Computed values

Compound & Symmetry & experimental value & Theory & Volume per atom [Å³ per atom] \\
\hline
orthorhombic molybdenum ruthenium silicide MoRuSi$_2$ & Pmm2 & - & PET-OMat-S (machine-learned potential) & 14.1 \\
rhombohedral Ge$_4$Si$_3$C & R3m & - & PET-OMat-S (machine-learned potential) & 19.3 \\
W3MoS6O2 & Cm & - & PBE+D3(BJ) & 16.3 \\
monoclinic ordered Hf$_{0.75}$Zr$_{0.25}$Se$_{1.75}$Te$_{0.25}$ & Cm & - & PBE+D3(BJ) & 24.9 \\
rock-salt AgBr & Fm-3m & volume = 24.04 Å³/atom (diffraction) & PBE & 24.9 \\
trigonal Ga$_6$As$_2$PSb$_3$ & P31m & - & LDA & 24.7 \\
rock-salt AlAs & Fm-3m & AlAs (F-43m): volume = 22.67 Å³/atom (diffraction) & SCAN & 18.1 \\
orthorhombic PbSiGe$_2$ & Pmn2$_1$ & - & PBE & 27.0 \\
SiC3 & P-4m2 & - & PET-MAD-S 1.6 (machine-learned potential) & 8.0 \\
trigonal germanium disulphide (GeS$_2$) & P3$_2$21 & GeS2 (I-42d): volume = 22.88 Å³/atom (diffraction) & LDA & 21.5 \\
monoclinic Ti$_3$F$_6$Br$_5$Cl & C2 & - & PBE+D3(BJ) & 24.4 \\
orthorhombic tungsten tin telluride WSnTe$_4$ & Imma & - & r²SCAN & 32.6 \\
Cs2Ga2Br3Cl3 & Fmm2 & - & PBEsol & 30.0 \\
rhombohedral scandium gallium oxide ScGaO$_3$ & R3c & - & r²SCAN & 10.6 \\
Sn2S3Te & Imm2 & - & PET-OMAD-S (machine-learned potential) & 25.2 \\
monoclinic zinc metaphosphate (ZnP$_2$O$_6$) & C2/c & volume = 11.31 Å³/atom (diffraction) & PET-OMat-S (machine-learned potential) & 12.0 \\